Calculated properties

We ran HSE06 on ordered K0.5Li0.5TaO3 (space group #155) and found that its calculated VBM–CBM gap is 3.9 eV.

We ran PBEsol on TiBaO3 (space group #38) (-0.75% uniaxial strain along [001]) and found that its atomic volume is 13 Å³ per atom. Experimentally, unstrained TiBaO3 (Amm2) has a volume of 12.87 Å³/atom (diffraction).

When Ag3Eu3Sb4 (space group #220) is calculated with PBE+U, the atomic volume is 28 Å³ per atom.

We ran PBEsol on FeMnCaP2 (space group #119) (-2% biaxial strain in the (001) plane) and found that its out-of-plane strain ε⊥ for the (001) orientation is 2.274 %.

We ran Stillinger-Weber (force field) on 4H-ZnS (space group #186) (+3.6% biaxial strain in the (0001) plane) and found that its atomic volume is 20 Å³ per atom. Experimentally, unstrained ZnS (4-layer polytype, P63mc) has a volume of 19.81 Å³/atom (diffraction).

When Ta2O5 (space group #12) (started as C2/m) is calculated with PBEsol (remark: doubtful: it includes the strain energy of another functional's geometry), the formation energy from the elements is -2.8 eV per atom. In the lab, Ta2O5 (phase not stated) shows a formation enthalpy of -486 kcal/mol (298 K).

We ran PBE on SnHfCd4O8 (space group #10) (+1% biaxial strain in the (010) plane) and found that its atomic volume is 14 Å³ per atom.

We ran revPBE on Y2MgTe4 (space group #187) (+2% biaxial strain in the (0001) plane, other dimensions held) and found that its CBM effective mass is 1.11 mₑ.

We ran LDA on Mo3NbC2N2 (space group #6) and found that its atomic volume is 10 Å³ per atom.

When MoMgPb2O6 (space group #87) (-3% biaxial strain in the (001) plane) is calculated with HSE06@PBE, the calculated direct band gap is 3.542 eV.

When Cu7InO4 (space group #12) is calculated with r2SCAN, the S-wave velocity of the polycrystalline material is 1.124 km/s and the Debye temperature from elastic constants is 157.8 K.

When MnLaPS (space group #129) (at 8 GPa) is calculated with PBEsol, the magnetization M is 0.4 Bohr magnetons per atom.

We ran PBE+D3(BJ) on Bi2OSe2 (space group #129) and found that its atomic volume is 24 Å³ per atom.

We ran PET-OMat-S (machine-learned potential) on TaTi2C2Si (space group P3m1) and found that its formation energy from the elements is -0.8 eV per atom.

When ordered Ga0.75Al0.25N (space group #6) (-0.75% biaxial strain in the (001) plane) is calculated with GFN1-xTB (tight binding), the elastic strain energy is 0.895 meV/atom and the average in-plane stress (tensile positive) is -1.526 GPa.

When eta-AuSn4 (space group Ccce) is calculated with PBEsol, the formation energy from the elements is -0.1 eV per atom. Experimentally, AuSn4 (η, Aea2) has a formation enthalpy of -38.7 kJ/mol, or -0.0802 eV/atom (273 K).